Benchmark for Ag2Cu2O3 (I41/amd)

Lattice constant a
- calculated, DFT (r2SCAN): 5.885 Å
- measured: 5.886 Å (diffraction)
- measured: 5.898 Å (single crystal, single-crystal X-ray diffraction)

Volume
- calculated, DFT (PBE): 13.76 Å³/atom
- calculated, DFT (r2SCAN): 13.19 Å³/atom
- calculated, r2SCAN+rVV10: 13.01 Å³/atom
- calculated, MACE-MPA-0 (machine-learned potential): 13.73 Å³/atom
- calculated, hybrid DFT (HSE06): 13.42 Å³/atom
- calculated, SevenNet-l3i5 (machine-learned potential): 13.78 Å³/atom
- calculated, r2SCAN+U: 13.26 Å³/atom
- measured: 13.22 Å³/atom (diffraction)

Lattice constant c
- calculated, DFT (r2SCAN): 10.72 Å
- measured: 10.714 Å (single crystal, single-crystal X-ray diffraction)
- measured: 10.687 Å (diffraction)